First-principles data

Crystal  Symmetry  Case  Theory  Result  observed
Th-Ni compound Th2Ni17  P63/mmc, hexagonal  neutral missing Ni atom (10-fold site), 38-atom simulation cell  r2SCAN meta-GGA  average outward displacement of the defect's nearest neighbors -0.043 Å; maximum displacement of a host atom from its unrelaxed position 0.084 Å  -
sodium ytterbium sulfide NaYbS2  R-3m, rhombohedral  -  DFT (PBEsol)  V/N 21 Å³ per atom  volume 22.07 Å³/atom (diffraction)
GeSi2C2Sn  Imm2  -  DFT (PBEsol)  lowest Γ-point phonon frequency excluding acoustic modes (imaginary reported as negative) 90.83 cm^-1  -
Pb3S2Se  Immm, orthorhombic  (0 1 0) facet, d_slab = 9.0 Å  DFT (PBEsol)  mean nearest-neighbor separation 2.890 Å; extent of the slab's atomic coordinates along the surface normal 5.988 Å; closest atom–atom distance 2.840 Å  -